How well do first-principles methods describe CdC5ONH5Cl2 (C2/c)?

Volume: calculated: r2SCAN+rVV10 12.5 Å³/atom | experiment: 12.86 Å³/atom (293 K, diffraction)